## InGa3O3N2 (space group P6_3mc)
r²SCAN results
volume: 11.5 Å³/atom

## orthorhombic perovskite CsEuBr3
GGA-PBE results
volume: 41.5 Å³/atom
measured: volume 40.32 Å³/atom (299 K, diffraction)

## Be2MnF6 (space group I-42m)
r2SCAN+U results
volume: 21.4 Å³/atom

## TeSe2 (space group P-3m1)
r2SCAN+rVV10 results
volume: 27.5 Å³/atom

## CaC4O4 (space group I4_1/amd)
r²SCAN results
volume: 13.5 Å³/atom

## CoV3O6 (space group P1)
r2SCAN+U results
volume: 10.1 Å³/atom

## LiNi2MnO4 (space group Cmce)
r2SCAN+U results
volume: 9.0 Å³/atom

## Mg(BH4)2 (space group P-3m1)
r2SCAN+rVV10 results
volume: 8.9 Å³/atom

## V2MoO8 (space group Pmmn)
r2SCAN+rVV10 results
volume: 12.9 Å³/atom
measured: V2MoO8 (Cmm2): volume 13.18 Å³/atom (diffraction)

## Ca2BC2 (space group I4/mmm)
GGA-PBE results
volume: 15.6 Å³/atom

## TmAg2In (space group Fm-3m)
r²SCAN results
volume: 20.4 Å³/atom
measured: volume 20.24 Å³/atom (diffraction)

## MnNiCuGe (space group F-43m)
r²SCAN results
volume: 12.5 Å³/atom

## PbEu2SnTe4 (space group P4/mmm)
r2SCAN+rVV10 results
volume: 34.0 Å³/atom

## K5Co2S6 (space group C2/m)
r²SCAN results
volume: 28.9 Å³/atom

## HfPt2Zn (space group Fm-3m)
r²SCAN results
volume: 16.3 Å³/atom

## Sr2Mn2OSe2F2 (space group I4/mmm)
r²SCAN results
volume: 18.0 Å³/atom